Computed values

| compound | space group | system | measured | theory | remark | result |
|---|---|---|---|---|---|---|
| the gas-phase dissociative ionization e⁻ + Hf(OH) → Hf + OH⁺ + 2 e⁻ | - | - | - | r2SCAN-D4//ωB97X-D3(BJ) | not checked against measurements; an atom's spin-orbit lowering may be too small | Eth (thermochemical, 0 K) 18.62 eV |
| SiF4 adsorbed on TiN(111), with a full layer of O in the places of the next N | - | coverage 1.08 per nm², intact | - | vdW-DF2 | not checked against measurements; an idealized termination | adsorbate binding energy Eb (more negative = stronger binding) -0.27 eV |
| β-gallium oxide | C2/m | zinc incorporated on the gallium sublattice (Zn_Ga), charge -1, on the Ga site with 6 O at 1.94 to 2.07 Å, atom: Ga with 6 O at 1.90 to 2.10 Å, 3.0 Å from the defect | - | HSE06 ΔSCF on r2SCAN geometries | such values missed their lab check, which had only other elements | ΔEB(Ga 2p) relative to the same site in the perfect lattice -0.52 eV; Ga 2p core-level binding energy shift relative to the average over Ga sites in the perfect crystal -0.57 eV |
| NiSi | Pnma | MnP-type structure, axes b < a < c, in tension along [101], other stresses relaxed | - | DFT (PBEsol) | not well converged with the k-mesh, so an early peak may not be real | true stress σ at a tensile strain of 1% 1.66 GPa; true stress σ at a tensile strain of 2.5% 3.95 GPa; true stress σ at a tensile strain of 3.1% 4.89 GPa; true stress σ at a tensile strain of 3.8% 5.52 GPa |
| O interstitial in 1:1:4 (In:Ga:Zn) amorphous In-Ga-Zn oxide | - | at a site where it rests at charge 0 as a peroxide ion, with O bonded to Zn at 2.02 Å, Zn at 2.06 Å, In at 2.62 Å, and O bonded to Zn at 2.03 Å, Zn at 2.05 Å, Zn at 2.10 Å, Fermi level at the conduction band minimum, against ½O2 | - | HSE06 (relaxed in HSE06) | a learned potential made the glass; not checked against measurements, and a related check on crystals missed; one site in one model | formation energy of the defect in the 0 charge state 0.75 eV; formation energy of the defect in the -1 charge state 0.21 eV; formation energy of the defect in the -2 charge state -0.69 eV |
| O vacancy near where SiO2 meets the (11-20) face of 4H-SiC | - | at a depth of 1.7 Å in amorphous SiO2 from interface 2, 2-fold coordinated by Si | - | HSE06 hybrid DFT | one site in one model; the defect moves or rebonds away from this site | total spin moment in charge state +1 1 μ_B; smallest Si-Si interatomic distance across the vacant site (charge state +1) 3.50 Å; maximum Hirshfeld spin moment on a single atom (Si), charge state +1 0.54 μ_B |
| amorphous In-Ga-Zn oxide (In:Ga:Zn = 2:1:3) | - | Ga atom (bonded to 4 O at 1.82 to 1.90 Å), defect-free, quenched sample 2 | - | r2SCAN with semicore states | such values missed their lab check; a learned potential made the glass | C_Q(⁷¹Ga) 19.9 MHz |
| polar orthorhombic (Pca21) ZrO2 with Pb on 9.38% of the cation sites and compensating vacancies on 4.69% of the O sites | - | stress-free, one quasi-random Zr29Pb3O61 cell, single domain, axis 1 the long one and 3 along the polarization as counted from fluorite | - | r2SCAN meta-GGA | not checked against measurements | elastic stiffness coefficient c44 (Voigt notation) 71 GPa; elastic stiffness coefficient c55 (Voigt notation) 60 GPa; elastic stiffness coefficient c66 (Voigt notation) 81 GPa |
| elementary step cyclo[C(C(C)(CH2))CCHC(CH3)(O)CHCH]* + O* -> cyclo[C(C(C)(CH2))CCC(CH3)(O)CHCH]* + OH* on the Ru(10-11) surface | - | - | - | r2SCAN+rVV10//rev-vdW-DF2 | the same calculation in rev-vdW-DF2 missed its lab check; the barrier may be too low, as DFT didn't follow the whole path | activation barrier with respect to the separately adsorbed reactants 1.70 eV |
| free-standing slab model of the anatase (I41/amd) TiO2 (101) surface containing 4 cation layers | - | unpassivated | - | PBEsol on r2SCAN+rVV10 geometries | not checked against measurements; these methods wrongly put other TiO2 phases below rutile | energy difference ΔE relative to the bulk tetragonal rutile (P42/mnm) phase 113.0 meV per cation; energy of the parent bulk crystal relative to bulk rutile (P42/mnm) -63.4 meV per cation |
| the gas-phase reaction BiMeCl2 → BiCl2 + Me | - | - | - | PBE0-D3(BJ) | not checked against measurements | bond dissociation energy at 298 K (as an enthalpy) 207.1 kJ/mol; ΔS_rxn at 298 K and 1 bar 149 J/(mol K) |
| bromine-passivated Ge(100)-2×1 surface with one bromine atom on each dimer atom | - | etch step (*Ge)GeBr3 → *GeBr + GeBr2(g) (GeBr2 leaving; once the site has reacted with 2 Br2), cell area 1.28 nm² | - | transition-state theory on RPBE//r2SCAN+rVV10 | r2SCAN+rVV10 missed its lab check on barriers; includes the strain of a crowded layer | common logarithm of the barrier-crossing rate coefficient in s⁻¹ at 25 °C 9.9; common logarithm of the barrier-crossing rate coefficient in s⁻¹ at 250 °C 11.1; common logarithm of the barrier-crossing rate coefficient in s⁻¹ at 600 °C 11.8 |
| Cu(C2H7O7P2)(H2O)4⁺ (aq) | - | octahedral, doublet, ligand bound by 1 alcohol OH and 1 phosphoryl O, protonated at coordinated alcohol O and phosphoryl O ×3; ligand, in any protonation state: 1-hydroxyethane-1,1-diphosphonate | - | B3LYP-D4/C-PCM with no outer waters | - | O–H bond length for the most positively charged H 0.974 Å; zero-point vibrational energy (ZPVE) 574.9 kJ/mol; coordination number of copper 6 |
| gaseous NHBr | - | name: bromohydridonitrogen | - | CCSD(T)//ωB97X-D3(BJ) | not checked against measurements; spin-contaminated | ionisation energy (vertical) 10.16 eV |
| dissociation of SnF3Cl into SnF3 and Cl in the gas phase | - | - | - | CCSD(T)//ωB97X-D3(BJ) | not checked against measurements | 0 K bond dissociation energy 3.63 eV |
| 4H-silicon carbide | - | silicon–vacancy defect pair (Si_C–V_C), 4H polytype, charge +2, C1 symmetry, local vibrational mode: the 2nd highest of 2, in a phonon gap | - | r2SCAN meta-GGA | its lab check passed, but had no case like this | harmonic vibrational wavenumber 649 cm-1 |
| Ce-doped monoclinic ZrO2 (P21/c) with 12.5% of cation sites substituted | - | epitaxially strained to the (001) plane of the polar phase at 0% biaxial strain, in its own lowest-energy orientation, single Zr28Ce4O64 SQS | - | r2SCAN+rVV10 | not checked against measurements | calculated VBM–CBM gap (counting any defect levels) 2.5 eV |
| bare C54-phase TiSi2(001) | - | surface Ti atom (bonded to 8 Si, and to N of the adsorbate; 0.2 Å above the adsorbate-free surface's top heavy atom; one of 2 alike) beside intact adsorbed SiH2(NEt2)2, coverage = 0.64/nm2 | - | RPBE ΔSCF on r2SCAN+rVV10 geometries | its lab check passed, but had no case like this; the thin slab distorts; the surface is metastable, as it has a lower form; partly dissociated, with a bond stretched by over 18% | Ti 2p3/2 binding energy shift relative to the substrate peak 0.72 eV |
| hydroxylated monoclinic HfO2(-111), with 2.3 terminal OH and 2.3 bridging OH per nm² | - | O atom (in CH3O3S; bonded to S, and to Hf of the surface; one of 2 alike) of the adsorbed product of the step OH* + MeSO3H → O3SMe* + H2O, coverage 0.76 per nm² | - | HSE06 ΔSCF on r2SCAN+rVV10 geometries | not checked against measurements; the product may have lower forms | O 1s XPS chemical shift from O bound to S in gas-phase methanesulfonic acid (MSA) -0.93 eV |
| gaseous Ru(iPrCp)2 | - | name: bis(isopropylcyclopentadienyl)ruthenium | - | ωB97X-D3(BJ) | - | center-to-ligand Ru-C separation 2.166 Å; iPrCp-Ru-iPrCp angle 180 degrees |
| IrSi (iridium monosilicide) | Pnma | (102) surface plane, outer planes as cut: Ir/Si/Ir/Si at depths of 0.0/0.6/0.9/1.0 Å, axes: 5.6 × 3.3 × 6.3 Å | IrSi (Pnma): work function = 5.08 eV (photoemission in UHV) | optB88-vdW//rev-vdW-DF2 | not checked against measurements | work function Φ 5.2 eV |
| bare Mo(110) | - | reaction [C2H5O]* + MoO2Cl2 → Cl* + [C2H5O]MoO2Cl* at a full inhibitor layer of ethanol (bound by EtOH → C2H5O* + ½ H2; 5.9 per nm²), 1.54 nm² cell | - | rev-vdW-DF2//r2SCAN+rVV10 | not checked against measurements; from a constrained structure, not a true saddle; the top may be a constrained point on the way into the layer | TS energy relative to separated reactants -0.44 eV |
| amorphous InGaZnO_x (In/Ga/Zn molar ratio 1/2/1) | - | O atom (neighbours Ga at 1.84 Å (which has 5 O), Zn at 1.96 Å (4 O), In at 2.10 Å (5 O); 2.51 Å from the defect) at an O vacancy holding one H (charge -1; as H on metal; the missing O was bonded to 3 Ga; nearest metals In at 1.6 Å, Zn at 1.7 Å, In at 2.6 Å, Ga at 2.7 Å and Zn at 3.9 Å) | - | r2SCAN meta-GGA | not checked against measurements; a learned potential made the glass; metals trap two of the electrons, and in HSE06 such forms are almost never as stable as charge +1; without the cell's charged background, about 0.2 eV higher per unit of positive charge; with the core hole its sign may differ | initial-state O 1s core-level binding energy shift relative to the O average in the defect-free film -0.13 eV; O 1s binding energy shift without final-state effects, relative to the same atom in the absence of the defect -0.84 eV |
| Ge(GeH3) + H⁺ + 2e⁻ channel in the electron ionization of gas-phase GeH(GeH3) | - | - | - | ωB97M-V//ωB97X-D3(BJ) | not checked against measurements | Eth (thermochemical, 0 K) 16.33 eV |